1. TiCo2Si (Fm-3m, cubic): revPBE+D3 lattice constant a 5.650 Å [lab value: a = 5.743 Å]
2. zinc-blende GaP (F-43m, cubic): BEEF-vdW lattice constant a 5.526 Å [lab value: a = 5.44 Å (zincblende, 298 K)]
3. Ca5B3O9F (Cm, monoclinic): HSEsol lattice constant a 8.067 Å, lattice constant b 15.931 Å, lattice constant c 3.506 Å, cell angle β 100.72 degrees [lab value: a = 8.129, b = 16.051, c = 3.539 Å (diffraction structure determination, on the paper's own axes)]
4. D024 ZrPd3 (P63/mmc): rVV10 lattice constant a 5.732 Å, lattice constant c 9.416 Å [lab value: a = 5.612, c = 9.235 Å]